DFT results

When a sheet of VSnSe4 in P2/m (2 layers) is calculated with DFT (LDA), the net magnetic moment μ is 0.1 Bohr magnetons per atom.

We ran DFT-PBE on a (001)-oriented I2Sr surface in No. 62 (slab thickness = 8.5 Å) and found that its theoretical Eg^dir is 2.301 eV.

When a 2D sheet of BiSbSeTe2 in No. 160 (3 ML) is calculated with DFT (r2SCAN), the directionally averaged hole effective mass (harmonic mean) is 0.508 mₑ.

We ran DFT-PBE on MgNP3Si2Zn in No. 1 (remark: doubtful) and found that its directionally averaged hole effective mass (harmonic mean) is 0.662 mₑ.

When a (111)-oriented cubic H2Ti surface (slab thickness = 10.2 Å) is calculated with DFT (r2SCAN), the work function φ is 4.1 eV.

When NiSi in No. 59 is calculated with DFT-PBEsol, the volume per atom is 11 Å3/atom. Measurements on NiSi (Pnma) find a volume of 12.10 Å³/atom (diffraction).

When a sheet of Sn2SSe3 in Pm (1 layer) is calculated with PBEsol+D3 (remark: doubtful: it includes the strain energy of another functional's geometry), the formation enthalpy is -0.3 eV per atom.

When a 2D sheet of ordered Sn0.5Ge0.5Se2 in No. 10 (3 ML) is calculated with PBE+D3(BJ) (remark: doubtful), the work function φ is 5.7 eV.

When a (100)-oriented InN3ScY surface in No. 44 (slab thickness = 8.4 Å) is calculated with DFT (r2SCAN), the theoretical VBM–CBM gap is 0.0 eV.

We ran DFT-PBEsol on Ag substituting for Cu in Cu in Fm-3m (1 in 27) and found that its energy of substitution is 0.5 eV.

We ran DFT (LDA) on the (001) surface of Ni3Ga2Sn2 in C2/m (4.9 Å film) and found that its work function φ is 4.5 eV.

We ran DFT-PBEsol on neutral V_{Rb} in MnRbSb in No. 129 (biaxially strained by -1.5% in the (001) plane (ordered-cell indices), supercell of 24 atoms, chemical potentials of the pure elements) and found that its formation energy E_f is 1.2 eV.

When Lu2Si2O7 in C2/m is calculated with MACE-MPA-0 (machine-learned potential), the volume per atom is 13 Å3/atom. When it is measured, the volume is 12.51 Å³/atom (293 K, diffraction).

We ran DFT (LDA) on a (11-20)-oriented ordered Na0.5Li2.5P surface in No. 156 (slab thickness = 10.8 Å) (remark: doubtful: it includes the strain energy of another functional's geometry) and found that its surface formation energy is 0.7 J m-2.

When a neutral Hf vacancy in HfZrO4 in P-4m2 (24-atom cell) is calculated with HSE06@PBE, the theoretical width of the largest electronic gap close to EF is 3.201 eV, the theoretical energy separation between the highest filled and lowest empty states is 1.437 eV, the M_tot per cell is 4 μB and the largest atomic spin magnetic moment is 0.409 μB.

When Bi substituting for Si in zinc-blende SiGe in F-43m (1 in 27) is calculated with DFT-PBE (remark: doubtful: it includes the strain energy of another functional's geometry), the energy of substitution is 1.4 eV.

When a (110)-oriented NiSiV surface in No. 216 (slab thickness = 9.6 Å) is calculated with DFT-PBE (remark: doubtful: it includes the strain energy of another functional's geometry), the surface formation energy is 2.1 J m-2.

When beta-quartz GeO2 in No. 180 is calculated with DFT (r2SCAN), the formation enthalpy is -1.7 eV per atom. Experimentally, GeO2 (phase not stated) has a formation enthalpy of -580 kJ/mol (298 K).

When ordered BiSeI0.25Br0.75 in No. 6 is calculated with MS2 (remark: doubtful: it relaxed to a cell whose proportions differ from the given one's by over 8%), the formation enthalpy is -0.6 eV per atom.

We ran DFT (r2SCAN) on a neutral Si vacancy in hexagonal Ta5Si3 in P63/mcm (32-atom cell) and found that its electronic DOS in a window of about ±0.4 eV centered on the Fermi energy is 0.564 states/eV per atom.

We ran PBE+D3(BJ) on neutral Al_{P} (site 2 of 2) in ordered AlP0.5As0.5 in No. 160 (supercell of 32 atoms) (remark: doubtful: the moment doesn't fit the electron count, so bands are partly filled on this k-mesh) and found that its M_tot per cell is 0.626 μB and its largest atomic spin magnetic moment is 0.236 μB.

When neutral V_{Se} (6-fold site) in Se4Ti3 in No. 176 (supercell of 28 atoms) is calculated with DFT (r2SCAN), the electronic DOS in a window of about ±0.4 eV centered on the Fermi energy is 0.631 states/eV per atom.

We ran DFT-PBE on the (0001) surface of 4H-Ag in P63/mmc (12.1 Å film) and found that its work function φ is 4.5 eV. When Ag (Fm-3m) is measured, the work function is 4.5 eV (approximate value).

We ran revPBE+D3(BJ) on a (11-20)-oriented ordered InP0.5Sb0.5 surface in No. 160 (slab thickness = 8.9 Å) and found that its theoretical VBM–CBM gap is 0.9 eV.

We ran DFT (LDA) on a (010)-oriented CHf4N surface in No. 65 (slab thickness = 7.6 Å) and found that its electronic DOS in a window of about ±0.2 eV centered on the Fermi energy is 0.874 states/eV per atom.

When Al3Ga2InP6 in No. 157 is calculated with DFT-PBE, the B0 is 77 GPa.

When a 2D sheet of 3R-GaSe (1L) is calculated with HSE06@PBE, the theoretical VBM–CBM gap is 2.8 eV. Measurements on GaSe (R3m) find a band gap of 3.0 eV (film, doped, 2 layers, 77 K, Scanning tunnelling spectroscopy).

When AlGa3In8P12 in No. 1 is calculated with PBE+D4, the electron effective mass is 0.08 mₑ.

We ran DFT-PBE on the (110) surface of Ge2N2O in Imm2 (11.8 Å film) and found that its mean nearest-neighbor separation is 1.801 Å, its film thickness t from the outermost nuclear positions is 10.08 Å and its shortest interatomic contact is 1.748 Å.

We ran DFT (r2SCAN) on a thin film exposing the (010) face of AuSe (thickness ≈ 8 Å) and found that its electron affinity (EA) is 5.0 eV.

We ran HSE06@PBE on a neutral S vacancy in Ga4Se3S in P3m1 (32-atom cell) (remark: doubtful) and found that its theoretical width of the largest electronic gap close to EF is 0.705 eV.

When P_{S} in černýite (CdCu2S4Sn) (1/16 substitution) is calculated with DFT (r2SCAN), the lattice parameter a is 5.567 Å, the lattice parameter c is 10.95 Å, the doped-site bond distance d_avg, averaged over the 4 nearest neighbours is 2.359 Å and the volume change per atom is 0.106 %.